r²SCAN+rVV10 run on Pb2Hf2Ge11O30 (space group No. 12) finished: modulus of elasticity in shear = 120 GPa, tensile modulus = 307 GPa
r2SCAN run on Ti12SiO4N12 (space group No. 217) finished: bulk elastic modulus = 234 GPa
HSE06 run on Pb2GaTaO6 (space group No. 146) finished: calculated electronic band gap = 4.0 eV
r2SCAN run on Ca3La2Ge5 (space group Cmcm) finished: enthalpy of formation = -0.8 eV per atom
r²SCAN+D4 run on SbTe2 (space group No. 166) finished: bulk elastic modulus = 30 GPa
HSE06 run on dipotassium disulfide (space group No. 64) finished: calculated electronic band gap = 3.1 eV
r2SCAN run on Sc5Zr3 (space group No. 38) finished: modulus of elasticity in shear = 37 GPa, tensile modulus = 94 GPa
r2SCAN run on hcp hafnium metal finished: total magnetic moment per atom = 0.0 μ_B/atom
r2SCAN run on MoO3 (space group P4/nmm) finished: mean atomic volume = 14 Å3/atom; vs experiment: MoO3 (Pnma): volume 12.69 Å³/atom (diffraction)
r2SCAN run on SrSc4InON2 (space group No. 63) finished: ρ = 4.55 g cm⁻³, formation energy with respect to competing phases = 101 meV/atom, cohesive energy Ec = 5.44 eV per atom, electronic DOS g(EF) = 0.33 per eV per atom
r2SCAN run on W3Al (space group Fm-3m) finished: total magnetic moment per atom = 0.0 μ_B/atom
r²SCAN+U run on CsCuMo2O8 (space group No. 147), (11-20) surface plane, on: anion finished: H adsorption energy at an anion site = -2.04 eV
r2SCAN run on Rb3GdLu2O6 (space group No. 193) finished: ρ = 7.13 g cm⁻³, cohesive energy Ec = 5.58 eV per atom
r2SCAN run on Np4CN3 (space group No. 221) finished: calculated electronic band gap = 0.0 eV
HSE06 run on RbLiBa2Th4CO3F12 (space group No. 12) finished: calculated electronic band gap = 3.0 eV
r2SCAN run on Y5IrSn3 (space group No. 62) finished: mean atomic volume = 27 Å3/atom
r2SCAN run on LiBaPd (space group Pnma), (103) surface finished: surface energy = 0.5 J/m2
r²SCAN+rVV10 run on Be2AlSbTe2 (space group No. 9) finished: bulk elastic modulus = 57 GPa
r2SCAN run on TcSn15Ge8Si7Te (space group No. 1) finished: modulus of elasticity in shear = 31 GPa, tensile modulus = 80 GPa
r²SCAN+rVV10 run on EuGe15SiTe31 (space group No. 1) finished: tensile modulus = 25 GPa
r2SCAN run on Ir3B (space group P63/mmc), (10-10) surface finished: WF = 5.4 eV
HSE06 run on GeW2Se4S (space group No. 156) finished: calculated lowest direct bandgap = 1.68 eV, calculated Eg (with SOC) = 1.33 eV
r2SCAN run on NaCa4B3N6 (space group No. 166) finished: total magnetic moment per atom = 0.0 μ_B/atom
r²SCANh run on Na2B5C2N3 (space group C2221) finished: calculated lowest direct bandgap = 2.44 eV, ρ = 2.12 g cm⁻³, formation energy with respect to competing phases = -3 meV/atom